{"formula": "NbSSe", "case": "2D sheet, uniaxial strain of +1.5% in the sheet plane, transverse to the shortest primitive vector", "xc": "PBEsol", "mean distance to the nearest neighbour [Å]": 2.500, "height between the outermost atoms [Å]": 3.211, "shortest distance from S to its first shell of neighbours [Å]": 2.452, "longest distance from S to its first shell of neighbours [Å]": 2.462, "transverse strain in the plane [%]": -0.482}
{"formula": "Sr2WReO6", "sg": "Fm-3m", "xc": "CHGNet 0.3.0 (machine-learned potential)", "volume [Å³ per atom]": 14}
{"formula": "BaSrRu2O6", "sg": "P4/mmm", "case": "-1.5% (100) biaxial strain", "xc": "MACE-MPA-0 (machine-learned potential)", "energy relative to the unstrained cell [meV/atom]": 3.965, "mean in-plane stress, positive in tension [GPa]": -3.340}
{"formula": "Fe6PtCo", "sg": "P4/mmm", "xc": "PET-OMat-S (machine-learned potential)", "shear modulus (Hill average) [GPa]": 71.84, "Young's modulus (Hill average) [GPa]": 188.2, "elastic constant C11 [GPa]": 280.6, "elastic constant C12 [GPa]": 68.49, "elastic constant C13 [GPa]": 143.1, "elastic constant C33 [GPa]": 217.8}
{"formula": "Lu2Ni12As7", "sg": "P-6", "xc": "PBE", "largest spin moment on one atom [μB]": 0.000}
{"formula": "body-centered cubic Ta", "observed": "volume 18.01 Å³/atom (diffraction)", "xc": "PBEsol", "volume [Å³ per atom]": 18}
{"formula": "CuMgO2", "sg": "P-6m2", "xc": "MACE-MPA-0 (machine-learned potential)", "remark": "without LO-TO splitting", "highest zone-center phonon frequency [cm⁻¹]": 496}
{"formula": "cubic In2Ge2O7", "case": "-1% (001) biaxial strain", "xc": "r2SCAN", "density [g/cm³]": 7.063, "mean distance to the nearest neighbour [Å]": 1.939, "shortest distance from In to its first shell of neighbours [Å]": 2.103, "longest distance from In to its first shell of neighbours [Å]": 2.103, "strain normal to the (001) plane [%]": 0.658}
{"formula": "CSi7", "sg": "P3m1", "xc": "PBEsol", "formation energy [eV per atom]": 0.2}
{"formula": "TaCrC2", "sg": "R-3m", "xc": "PBE", "density of states within about 0.2 eV of the Fermi level [states/eV per atom]": 0.506, "mean Fermi velocity [10⁵ m/s]": 3.780, "spin polarisation near the Fermi level [%]": 30.82, "largest spin moment on one atom [μB]": 1.673}
{"formula": "EuCd2As2", "sg": "P-3m1", "xc": "PET-OMat-S (machine-learned potential)", "volume [Å³ per atom]": 26}
{"formula": "Al2TaNbSe8", "sg": "C2/m", "xc": "PBEsol", "volume [Å³ per atom]": 22}